{"formula": "trigonal UAs2O6", "sg": "P-3m1", "xc": "DFT-r2SCAN", "volume [Å³/atom]": 11.9}
{"formula": "Nb2AuAl", "sg": "I4/mmm", "xc": "DFT-r2SCAN", "volume [Å³/atom]": 16.8}
{"formula": "orthorhombic Hf3Nb3Pt2", "sg": "Pmm2", "xc": "r2SCAN+SOC", "volume [Å³/atom]": 18.2}
{"formula": "orthorhombic V3B4", "sg": "Immm", "case": "-1.5% strain applied along the [001] axis", "xc": "DFT-r2SCAN", "volume [Å³/atom]": 8.4, "experiment": "unstrained V3B4 (Immm): volume = 8.52 Å³/atom (diffraction)"}